Simulation summary

Calculations on La<sub>2</sub>Co<sub>4</sub>Ge<sub>3</sub>As (Amm2) with PBEsol+DMFT yield a maximum PM-phase persistent d-shell moment of 0.463 Bohr magnetons, a maximum instantaneous local moment of a d shell of 1.455 Bohr magnetons and a quasi-particle mass in units of the bare band mass of 1.801.
With PET-MAD-S 1.6 (machine-learned potential), we obtain for intermetallic Mo<sub>3</sub>Rh<sub>2</sub>Cu<sub>3</sub> (Amm2) (remark: doubtful: it relaxed to a cell whose proportions differ from the given one's by over 8%) a formation energy per atom of 0.2 eV per atom.
With LAK, we obtain for chalcopyrite silver gallium diselenide (I-42d) a calculated band gap of 1.2 eV. As measured, AgGaSe2 (I-42d) has a band gap of 1.83 eV.
With DFT (r2SCAN), we obtain for zirconium gold germanide (Zr<sub>4</sub>AuGe) (I422) a bulk resistivity at room temperature of 120 micro-ohm cm.
Calculations on Hf3SSe4Te (P3m1) (+1% uniaxial strain along [11-20]) with r2SCAN+D3(BJ) yield an average transverse strain of -0.185 %.
Calculations on chalcopyrite magnesium silicon nitride (I-42d) (uniaxial strain ∥ [110]: +1.5%) with DFT (PBEsol) yield a total energy per atom referenced to zero strain of 1.302 meV atom⁻¹ and a uniaxial stress (+ tensile, − compressive) of 2.644 GPa.
With PET-MAD-S 1.6 (machine-learned potential), we obtain for SrLa2S2F4 (I4/mmm) (-0.5% biaxial strain in the (001) plane) a total energy per atom referenced to zero strain of 0.414 meV atom⁻¹ and an average in-plane stress (σ<sub>xx</sub> + σ<sub>yy</sub>)/2 (tensile > 0) of -0.742 GPa.
Calculations on Li<sub>2</sub>AcGaSe<sub>3</sub>S (Cm) with DFT (r2SCAN) yield an electron effective mass of 0.46 mₑ.
Calculations on gallium aluminum nitride (Ga<sub>5</sub>AlN<sub>6</sub>) (Cmmm) (-2% (001) biaxial strain) with DFT (r2SCAN) yield a largest Al–ligand distance in the first coordination shell of 2.137 Å and a (001) out-of-plane strain of 2.060 %.
Calculations on intermetallic Ti<sub>4</sub>In<sub>3</sub> (P6/mmm) with DFT (r2SCAN) yield a density of states within about 0.2 eV of the Fermi energy of 0.518 states/eV per atom.
Calculations on ordered Cs<sub>0.4</sub>Li<sub>0.6</sub>I (C2/m) (P = 8 GPa) with DFT (LDA) yield a calculated smallest direct gap of 3.478 eV.
Calculations on tantalum niobium tungsten carbide (Ta<sub>2</sub>NbW<sub>3</sub>C<sub>3</sub>) (P3m1) with DFT (r2SCAN) yield a density of states within about 0.2 eV of the Fermi energy of 0.319 states/eV per atom.
Calculations on Sr<sub>3</sub>In<sub>2</sub>O<sub>5</sub>Se (P4/mmm) with HSE12s (remark: without LO-TO splitting) yield a maximum zone-center phonon frequency (no LO-TO splitting) of 728 1/cm.
With DFT (LDA), we obtain for SrB<sub>2</sub>C<sub>2</sub> (I4/mcm) a wavenumber of the lowest-lying optical phonon at the Brillouin zone centre (negative if imaginary) of 145.6 1/cm.
With WC, we obtain for scandium indium nitride (ScIn<sub>2</sub>N<sub>3</sub>) (P3m1) an electron effective mass of 0.12 mₑ.
With MS2, we obtain for niobium cobalt silicide (NbCoSi) (F-43m) a formation energy per atom of -0.6 eV per atom.
Calculations on InSbSe<sub>3</sub> (Cm) with rVV10 yield a calculated band gap of 0.4 eV. Experiment gives InSbSe3 (Pnma) a band gap of 0.92 eV (optical measurement).
With HSE06+D3(BJ), we obtain for strontium thallium oxide (SrTl<sub>2</sub>O<sub>2</sub>) (R-3m) an average volume per atom of 20 Å3/atom.
With r2SCAN+D3(BJ)-ATM, we obtain for Si<sub>2</sub>CN<sub>4</sub> (Aea2) ([001]–[100] shear strain: +1.5%) a total energy per atom referenced to zero strain of 0.820 meV atom⁻¹ and a shear component of the stress tensor of 1.337 GPa.
Calculations on ordered PbS<sub>0.2</sub>Te<sub>0.8</sub> (C2/m) with HSE12 yield a calculated smallest direct gap of 1.244 eV.
Calculations on Ga<sub>4</sub>AlBN<sub>2</sub>As<sub>4</sub> (Cm) with HSEsol yield a density of states within about 0.4 eV of the Fermi energy of 0.046 states/eV per atom and a ΔH<sub>mix</sub> relative to Ga<sub>2</sub>AlNAs<sub>2</sub> (P3m1) and Ga<sub>2</sub>BNAs<sub>2</sub> (P3m1) of 20.62 meV atom⁻¹.
With HISS, we obtain for Cu3Au-type Pt<sub>3</sub>Cd (remark: doubtful: differences from other cells or methods may come from unequal k-meshes, smearings or other settings) a wavenumber of the lowest-lying optical phonon at the Brillouin zone centre (negative if imaginary) of 118.4 1/cm.
With BEEF-vdW, we obtain for CaSi<sub>2</sub>Al<sub>2</sub> (P4/nmm) an average volume per atom of 20 Å3/atom. Experiment gives CaSi2Al2 (P-3m1) a volume of 21.11 Å³/atom (diffraction).
With DFT (r2SCAN), we obtain for BaMgHg2Al2 (P-3m1) an average volume per atom of 25 Å3/atom.
Calculations on intermetallic Ag<sub>3</sub>Ga<sub>2</sub> (P-3m1) with DFT (LDA) yield an average volume per atom of 17 Å3/atom.
Calculations on ordered MnS<sub>0.75</sub>Se<sub>0.25</sub> (Cm) with DFT (r2SCAN) (remark: not the ground state; without LO-TO splitting) yield a maximum zone-center phonon frequency (no LO-TO splitting) of 288 1/cm.
With DFT (PBEsol), we obtain for Lu<sub>2</sub>C<sub>3</sub>N<sub>6</sub> (C2/m) an average volume per atom of 12 Å3/atom. As measured, Lu2C3N6 (R32) has a volume of 15.16 Å³/atom (293 K, diffraction).
Calculations on InGaSb2Se2Te4 (Pm) with DFT (LDA) yield a density of states within about 0.2 eV of the Fermi energy of 0.189 states/eV per atom.
Calculations on intermetallic HfPtNiCu (F-43m) with hybrid DFT (HSE06) yield a formation energy per atom of -0.6 eV per atom.
Calculations on intermetallic Ti<sub>2</sub>W<sub>3</sub> (R-3m) (+1% (0001) biaxial strain) with MACE-MPA-0 (machine-learned potential) yield a total energy per atom referenced to zero strain of 3.102 meV atom⁻¹ and an average in-plane stress (σ<sub>xx</sub> + σ<sub>yy</sub>)/2 (tensile > 0) of 3.082 GPa.
Calculations on ordered Hf<sub>0.5</sub>Zr<sub>0.5</sub>TaV<sub>2</sub>Ge<sub>2</sub> (I4mm) with DFT (PBEsol) (remark: without LO-TO splitting) yield a maximum zone-center phonon frequency (no LO-TO splitting) of 334 1/cm.
Calculations on lanthanum yttrium selenide (LaYSe<sub>3</sub>) (Fdd2) with rVV10 (remark: doubtful: it includes the strain energy of another functional's geometry) yield a ΔH<sub>mix</sub> relative to La<sub>2</sub>Se<sub>3</sub> (Fddd) and Y<sub>2</sub>Se<sub>3</sub> (Fddd) of 17.89 meV atom⁻¹.